DFT results

Crystal  Space group  Theory  V(300 K) from first-order QHA with HSE06 [A^3/atom]  Proportion of the positive thermal expansion contribution cancelled by negative-Grüneisen phonons at 300 K in HSE06 [%]  lab value
sodalite-type Mg₄P₆N₁₂S  -  first-order quasi-harmonic phonons in HSE06 (with r2SCAN's k-mesh correction)  12.44  12  volume 12.37 Å³/atom (diffraction)
HfO2  Pbcn  first-order quasi-harmonic phonons in HSE06 (with r2SCAN's k-mesh correction)  12.36  19  HfO2 (P21/c): volume 11.53 Å³/atom (diffraction)